Simulation summary

| formula | space group | case | functional | remark | result | expt. |
|---|---|---|---|---|---|---|
| monoclinic ordered AlP0.75As0.25 | Pm | - | LDA | - | calculated widest band gap in the vicinity of the Fermi level 1.601 eV; calculated E_LUMO − E_HOMO 1.601 eV | - |
| orthorhombic MgZnSiO4 | Imma | In dopant on a Si site (In_Si), 1 in 8 | optB86b-vdW | doubtful | total spin moment per cell 0.001 μB; maximum local spin moment 0.000 μB | - |
| orthorhombic BAl2InSb2As2 | Amm2 | - | MS2 | doubtful: it includes the strain energy of another functional's geometry | ΔH_f -0.01 eV per atom | - |
| trigonal Rh3Si2 | P-3m1 | neutral He interstitial (He_i), under -1% of biaxial strain in the (0001) plane, 30-atom cell | r2SCAN | - | electronic density of states near the Fermi level (within about 0.4 eV) 0.208 states/eV per atom | - |
| rhombohedral BeZn3S3Se | R3m | (11-20) surface plane, 3.8 Å film | LDA | - | CBM depth below vacuum 2.82 eV | - |
| tetragonal CaSc2CO2 | I4/mmm | - | PBE | - | unit cell dimension a 3.910 angstrom; lattice parameter c 11.92 angstrom; density ρ 3.172 g/cm^3; average nearest-neighbor distance 2.236 angstrom; minimum atomic pair distance r_min 2.126 angstrom | - |
| rhombohedral MoSeTe | R3m | 2D form, 2 layers | SevenNet-0+D3(BJ) (machine-learned potential) | - | cleavage energy E_cl 0.58 J m-2 | - |
| tetragonal ordered Hf0.5Zr0.5O2 | I41/a | (110) surface plane, 5.4 Å film | HSE06@PBE | - | CBM depth below vacuum 1.66 eV | - |
| TeSeO6 | C2 | sheet, 1 layer | HSE06@PBE | - | CBM depth below vacuum 6.06 eV | - |
| tetragonal ZrGeTe | P4/nmm | (100) surface plane, 3.8 Å film | PBEsol | - | vacuum work function 4.48 eV | - |
| chalcopyrite AgAlSe2 | I-42d | (110) surface plane, 10.4 Å film | rSCAN | - | CBM depth below vacuum 4.02 eV | - |
| cuprite-type Ag2O | - | - | HSEsol | - | calculated smallest direct gap 1.194 eV | band gap 1.2 eV |
| Ta3Ge5Si | C2 | - | r2SCAN | - | electronic density of states near the Fermi level (within about 0.4 eV) 0.297 states/eV per atom | - |
| Ga3AlAs4 | R3m | (11-20) surface, 8.0 Å film | PBEsol | - | CBM depth below vacuum 4.13 eV | - |
| MgZn4S4O | Imm2 | - | PBEsol | - | ⟨ε_∞⟩ 5.657; long-wavelength index of refraction (isotropic average) 2.378 | - |
| NaLiSe | F-43m | (110) surface, 13.8 Å film | SCAN | doubtful: the cells may differ in a second way, such as a distortion that only some of them made, so their differences needn't come from the stated change | calculated smallest direct gap 2.813 eV | - |
| NaSn5 | P-421m | W substituting for Na, 1 in 4 | r2SCAN | - | avg. dopant–NN distance (12 neighbors) 3.622 angstrom; change in cell volume per atom -1.371 % | - |
| trigonal HfPt2S6 | P-31m | - | SCAN | - | calculated smallest direct gap 1.500 eV | - |
| orthorhombic PtSi | Pnma | (100) surface, 5.6 Å film | PBEsol | - | vacuum work function 5.13 eV | PtSi (Pnma): work function 5.4 eV (approximate mid-value of reported values) |
| monoclinic AgCuGeSe3 | Cm | (010) surface plane, 6.2 Å film | MACE-MPA-0 (machine-learned potential) | - | surface energy 0.27 J m-2 | - |
| GaAl3As2SbP | Pm | Zn substituting for Ga, 1 in 4 | PBEsol | doubtful | energy of substitution 0.47 eV | - |
| In2Al3P4As | R3m | (11-20) surface, 6.0 Å film | r2SCAN | doubtful: it includes the strain energy of another functional's geometry | surface energy 0.89 J m-2 | - |
| NaCl-type BaTe | - | neutral Ba vacancy (V_Ba), 32-atom cell | PBE | doubtful | total spin moment per cell 0.239 μB; maximum local spin moment 0.034 μB | - |
| monoclinic PdAuSn8 | C2 | neutral Sn vacancy (V_Sn) (site 2 of 2), 30-atom cell | PBE | - | electronic density of states near the Fermi level (within about 0.4 eV) 0.459 states/eV per atom | - |
| tetragonal WSO2 | P4/mmm | - | r2SCAN | doubtful: the cell and its end members may not have kept one structure | alloy formation enthalpy from the Pm-3m parent compounds WO3 and WS3 5.725 meV/atom | - |
| CsKSe | F-43m | (110) surface, 5.7 Å film | AM05 | - | calculated E_g 1.81 eV | - |
| altaite (PbTe) | - | P dopant on a Te site (P_Te), 1 in 16 | revTPSS | doubtful: it includes the strain energy of another functional's geometry | energy of substitution 1.56 eV | - |
| rhombohedral MgSnN2 | R3m | (11-20) surface plane, 6.8 Å film | PBEsol | - | calculated E_g 0.42 eV | bulk MgSnN2 (alloy, Fm-3m): band gap 2.3 eV |
| LaNi2As2 | P4/nmm | Si substituting for As (5-fold site), 25% Si | PBE | - | electronic density of states near the Fermi level (within about 0.4 eV) 0.539 states/eV per atom | - |
| trigonal WMoSTe3 | P-3m1 | neutral W-on-Te antisite (W_Te) (site 1 of 3), 36-atom cell, from the pure elements | rev-vdW-DF2 | doubtful | formation energy E_f 4.21 eV | - |
| cubic ordered Sn0.25Si0.75C | P-43m | neutral C vacancy (V_C), 32-atom cell | PBE | - | mean outward relaxation of the nearest neighbours around the defect -0.025 angstrom; greatest distance moved by any host atom 0.507 angstrom | - |
| BiSbSeTe2 | - | sheet | HSE06 | doubtful | CBM depth below vacuum 4.41 eV | - |